First-principles data

Task: estimate the r2SCAN result for Li2CaTiO4 in Pnma.
Answer: net magnetic moment μ 0.0 μB/atom

Task: estimate the r2SCAN+U result for Nb2 Ni4 O9 in Pbcn, orthorhombic.
Answer: mean atomic volume 11 Å³/atom
Measurements on Nb2 Ni4 O9 (Pbcn) find a volume of 10.57 Å³/atom (diffraction).

Task: estimate the the study of doping limits (r2SCAN+rVV10, against HSE06's band edges) result for Br3 Lu1 Sb1 in P-3, trigonal.
Answer: p-type pinning energy relative to the VBM -1.11 eV and upper limit of the Fermi level under n-type doping, measured down from the CBM 0.05 eV

Task: estimate the r2SCAN+rVV10 result for Cs3AuI2 in Amm2.
Answer: minimum splitting between the top two valence bands near the VBM 0.99 eV, lowest hole effective mass in any crystal direction 1.20 mₑ, energy separation between the VBM and the opposite-spin valence band edge 0.00 eV and vertical energy spacing from the valence band edge to the next band below 1.11 eV

Task: estimate the r2SCAN result for As6 Co14 Cs1 Fe6 in P-3m1, trigonal.
Answer: highest magnetic moment on any atom 2.84 μB, magnetization 1.23 T, absolute spin polarisation at the Fermi level 32 % and magnetic energy difference ΔE = E_other − E_FM (lowest-energy other order) 41 meV per magnetic atom

Q: What does r2SCAN give for Ba1 F1 O2 Sc1 in P4/mmm, tetragonal?
A: The net magnetic moment μ is 0.0 μB/atom.

Q: What does r2SCAN+rVV10 give for Al4 F30 In4 Ni1 Zn1 in P-1, triclinic?
A: The mean atomic volume is 12 Å³/atom.

Q: What does r2SCAN+rVV10 give for Mg1 Na1 Sb1 in F-43m, cubic?
A: The mean atomic volume is 28 Å³/atom.
Measurements on Mg1 Na1 Sb1 (P4/nmm) find a volume of 27.57 Å³/atom (diffraction).

Q: What does r2SCAN give for Ge2 Sb1 in Cmcm, orthorhombic?
A: The mean atomic volume is 28 Å³/atom.

Task: estimate the HSE06 with independent particles, at long wavelengths result for Sr3SiO5 in P4/ncc (wavelength: 405).
Answer: static refractive index (HSE06, independent-particle approximation) 1.73 and Δn(ω→0) (IPA on HSE06 bands) 0.005
In experiments on it, the refractive index is 1.785 (at 589 nm, least principal value).

Task: estimate the r2SCAN result for the (10-1) surface of Sr16PdSn7O32 in P2/m.
Answer: surface energy 1.0 J/m²

Q: What does r2SCAN+rVV10 give for Al1 Cu1 F6 in C2/m, monoclinic?
A: The E_f is -2.7 eV per atom.